DFT results

According to DFT-LDA, tetragonal Sn4SeSTe2 (space group P4/mmm) has a formation energy of -0.35 eV per atom.

At the optB88-vdW level, trigonal Sn2TaSe3Te3 (space group P3m1) shows a formation energy of -0.26 eV per atom.

According to DFT (PBEsol), HfRu2IrO8 (space group Pmmm) (remark: doubtful: it includes the strain energy of another functional's geometry) has a formation energy of -1.59 eV per atom.

At the rev-vdW-DF2 level, trigonal W4S3Se4Te (space group P3m1) shows a formation energy of -0.61 eV per atom.

At the DFT (PBE) level, tetragonal Cr3Ni9Al4 (space group P4/mmm) shows a formation energy of -0.29 eV per atom.

According to MACE-MPA-0 (machine-learned potential), Ba2OsAlS6 (space group Fm-3m) has a formation energy of -0.95 eV per atom.

According to DFT (PBEsol), tetragonal RbCu4Te3 (space group P4/mmm) has a formation energy of -0.23 eV per atom.

At the r2SCAN meta-GGA level, rhombohedral potassium niobate shows a formation energy of -2.83 eV per atom. In the lab, KNbO3 (orthorhombic perovskite, Amm2) shows a formation enthalpy of -1336 kJ/mol (powder, 298 K, oxide melt solution calorimetry with thermochemical cycle).

According to DFT (PBE), tetragonal TiTaNbC3 (space group I4mm) (remark: doubtful: it includes the strain energy of another functional's geometry) has a formation energy of -0.73 eV per atom.

According to PBE+U, epsilon-silver vanadium oxide has a formation energy of -1.97 eV per atom.

According to TPSS, trigonal GeInSb3Te7 (space group P3m1) (remark: doubtful: it includes the strain energy of another functional's geometry) has a formation energy of -0.15 eV per atom.

According to BLYP, trigonal GeBi3SbTe7 (space group P3m1) (remark: doubtful: it includes the strain energy of another functional's geometry) has a formation energy of -0.14 eV per atom.

According to PW91, monoclinic HZO (space group Pc) has a formation energy of -3.57 eV per atom.

According to DFT (PBEsol), KIF2 (space group R-3m) has a formation energy of -1.85 eV per atom.

At the DFT (PBEsol) level, ZrGeO4 (space group Pmmm) (remark: doubtful: it includes the strain energy of another functional's geometry) shows a formation energy of -2.50 eV per atom.

According to LAK, Eu2STe (space group P4/mmm) (remark: doubtful: it includes the strain energy of another functional's geometry) has a formation energy of -1.91 eV per atom.

At the PBE+D3(BJ) level, orthorhombic AlGa3N4 (space group Imm2) shows a formation energy of -0.35 eV per atom.

At the DFT (PBEsol) level, trigonal Ge2As2Te5 (space group P-3m1) (P-3m1 ordering, 0% unlike pairs) (remark: doubtful: it includes the strain energy of another functional's geometry) shows a formation energy of 0.01 eV per atom.

According to rev-vdW-DF2, tetragonal MoTiN2 (space group P4/mmm) has a formation energy of -1.14 eV per atom.

According to optB88-vdW, rhombohedral NaGaTe2 (space group R3m) has a formation energy of -0.36 eV per atom.

At the vdW-DF-C09 level, orthorhombic GaB3N3Sb (space group Pmm2) shows a formation energy of -0.26 eV per atom.

According to SevenNet-l3i5+D3(BJ) (machine-learned potential), tetragonal PbSnO2 (space group P4mm) has a formation energy of -1.28 eV per atom.

At the DFT (PBEsol) level, hexagonal InAlO2 (space group P63/mmc) shows a formation energy of -2.22 eV per atom.

At the RPBE level, Pd3Au2CuSn6 (space group P-3m1) (remark: doubtful: it includes the strain energy of another functional's geometry) shows a formation energy of -0.30 eV per atom.